DFT results

Compound & Space group & Case & lab value & Theory & Remark & Result \\
\hline
lanthanum scandium oxide LaSc$_{3}$O$_{6}$ & R3 & Sr dopant on a La site, 1 in 4 & - & DFT-HSE06 & - & computed maximum bandgap in the neighbourhood of the Fermi energy 5.880 eV; computed E$_{gap}$ (HOMO-LUMO) 0.000 eV; net spin magnetization integrated over the cell 1 Bohr magnetons; maximum local spin moment 0.114 Bohr magnetons \\
LaSF & P4/nmm & Br dopant on a F site, 12.5% Br & undoped LaSF (P4/nmm): band gap 2.71 eV (powder, diffuse reflectance) & mTASK & - & computed maximum bandgap in the neighbourhood of the Fermi energy 2.475 eV; computed E$_{gap}$ (HOMO-LUMO) 2.475 eV \\
barium calcium zinc selenide BaCa$_{2}$ZnSe$_{4}$ & Cmcm & - & - & CAM-B3LYP & - & computed maximum bandgap in the neighbourhood of the Fermi energy 5.455 eV; computed E$_{gap}$ (HOMO-LUMO) 5.455 eV \\
Cs$_{2}$GeI$_{4}$ & I4/mmm & neutral vacancy on the Ge sublattice, 35-atom cell & - & DFT-HSE06 & doubtful: the run may have ended in a false, metastable or unconverged electronic or spin state & computed maximum bandgap in the neighbourhood of the Fermi energy 2.232 eV; net spin magnetization integrated over the cell 2 Bohr magnetons; maximum local spin moment 0.157 Bohr magnetons \\
monoclinic SrTiP₂O₈ & C2/c & Si_P center, 1 in 8 & undoped SrTiP2O8 (phase not stated): optical gap 3.6 eV (UV absorption edge, UV-Vis absorption) & DFT-HSE06 & - & computed maximum bandgap in the neighbourhood of the Fermi energy 2.488 eV; computed E$_{gap}$ (HOMO-LUMO) 2.069 eV; net spin magnetization integrated over the cell 1 Bohr magnetons; maximum local spin moment 0.718 Bohr magnetons \\
NaO$_{4}$I & C2/c & Mg dopant on a Na site, 1 in 4 & - & DFT (LDA) & - & computed maximum bandgap in the neighbourhood of the Fermi energy 1.606 eV; computed E$_{gap}$ (HOMO-LUMO) 0.000 eV \\
wurtzite-derived Mg$_{2}$PN$_{3}$ & - & - & band gap 5.0 eV (powder, diffuse reflectance) & DD-RSH-CAM & - & computed maximum bandgap in the neighbourhood of the Fermi energy 5.972 eV; computed E$_{gap}$ (HOMO-LUMO) 5.972 eV \\
Pb$_{3}$Cd$_{5}$S$_{6}$Te$_{2}$ & Cm & As dopant on a S site (site 2 of 6), 1 in 12 & - & DFT-HSE06 & - & computed maximum bandgap in the neighbourhood of the Fermi energy 1.115 eV; computed E$_{gap}$ (HOMO-LUMO) 0.000 eV \\